At the GLLB-SC level, BeHgGe2P4 (I-4) (remark: doubtful) shows an effective mass of electrons of 0.29 m0.

According to r2SCAN+D3(BJ), MoW₃Se₄Te₄ (No. 8) (uniaxial strain ε = +2% along [100]) has an a of 28.86 Å, a b-axis lattice constant of 3.413 Å, a unit-cell edge length c of 5.901 Å, a mass per unit volume of 8.623 g/cc, a mean distance to the closest neighbouring atom of 2.593 Å and a shortest bond length from Mo to its first coordination sphere of 2.537 Å.

At the MS-PBEl level, VMnFeIn (F-43m) (on the lattice of VMnFeAl) (remark: doubtful) shows an electronic DOS in a window of about ±0.2 eV centered on the Fermi energy of 0.576 states/eV per atom, an average Fermi velocity of 2.013 10⁵ m/s, a spin polarization near the Fermi level of -87.09 % and a largest atomic spin magnetic moment of 1.505 μB.

According to HSE06, LuSiO (No. 166) (strained +3.38% in shear between [11-20] and [1-100]) has a calculated Eg of 1.09 eV.

According to HSE06, Ba2ScBiO6 (Fm-3m) has an a of 8.363 Å, a mass per unit volume of 7.093 g/cc and a mean distance to the closest neighbouring atom of 2.259 Å.

According to HSE03, Sc2TiAs3 (I4/mmm) has an electronic DOS in a window of about ±0.2 eV centered on the Fermi energy of 0.311 states/eV per atom.

According to PET-OMat-S (machine-learned potential), Au₂Ru₃Sc₆ (No. 71) (remark: without LO-TO splitting) has a highest Γ-point phonon frequency of 274 1/cm.

According to r2SCAN, TaRb₃SeTe₃ (No. 8) (ordered Cm structure with 47% unlike-atom pairs) has an effective mass of electrons of 1.00 m0.

At the HSE06+D3(BJ) level, C₁₆H₆S₆ (No. 15) (at a pressure of 1.5 GPa) shows a calculated Eg of 1.96 eV.

At the WC level, FeSn2 (I4/mcm) shows a mean atomic volume of 18.2 Å³/atom. Experiment gives it a volume of 18.97 Å³/atom (diffraction).

At the HSE06 level, Ta4Mo2C3 (P3m1) shows a C33 of 531.3 GPa, a C44 of 137.6 GPa, a Voigt-Reuss-Hill Poisson ratio ν_VRH of 0.265, a polycrystalline longitudinal sound velocity of 6.118 km s⁻¹, a polycrystalline shear wave velocity of 3.461 km s⁻¹ and a Debye temperature derived from elastic moduli of 484.6 K.

According to PBEsol, Al₂Na₂SeS₃ (No. 5) has a mass per unit volume of 2.478 g/cc, a mean distance to the closest neighbouring atom of 2.399 Å, an a of 10.94 Å, a b-axis lattice constant of 6.348 Å, a unit-cell edge length c of 6.433 Å and a β (conventional cell) of 124.4 degrees.